Simulation summary

optB88-vdW predicts that NaYPb2O6 [P4/mmm] (at 4 GPa) has a V/N of 14.7 A^3/atom. PBE+U+D3(BJ) predicts that juangodoyite (CuNa$_2$C$_2$O$_6$) has a largest local magnetic moment (spin contribution) of 0.651 μ_B. Measurements on unstrained VNaO3 (Cc) find a volume of 13.74 Å³/atom (diffraction). DFT-PBEsol predicts that α-VNaO$_3$ (+0.5% isotropic strain within the (100) plane) has a V/N of 14.2 A^3/atom. DFT-PBEsol predicts that GaIn$_3$PAs$_3$ [Pmm2, No. 25] (-1% isotropic strain within the (001) plane) has a lattice constant a of 4.145 Å, a cell length b of 8.315 Å, a unit-cell parameter c of 5.999 Å, a density of 5.380 g/cm3, a nearest-neighbor distance averaged over all atoms of 2.497 Å and a shortest In–X distance (X in the first shell) of 2.535 Å.